Calculated properties

| Formula | Symmetry | Method | Atomic volume [A^3/atom] | lab value |
|---|---|---|---|---|
| Ba₂WN₃ | P1̄, no. 2 | r²SCAN | 20 | - |
| Ce₃MnAlS₇ | P6₃, no. 173 | r²SCAN | 22 | - |
| C₇H₁₆B₉N | Cc, no. 9 | r2SCAN+rVV10 | 9 | - |
| GeSi₂Se₆ | C2/c, no. 15 | r2SCAN+rVV10 | 26 | - |
| ordered Ba₀.₅Sr₀.₅In₃ | P6̄m2, no. 187 | r²SCAN | 31 | - |
| Ba₂ZnMoO₆ | Fm3̄m, no. 225 | r²SCAN | 13 | - |
| Zr₂Co | Immm, no. 71 | r²SCAN | 19 | Zr2Co (I4/mcm): volume 18.62 Å³/atom (diffraction) |
| TmH₂ | Fm3̄m, no. 225 | r²SCAN | 11 | volume 10.99 Å³/atom (diffraction) |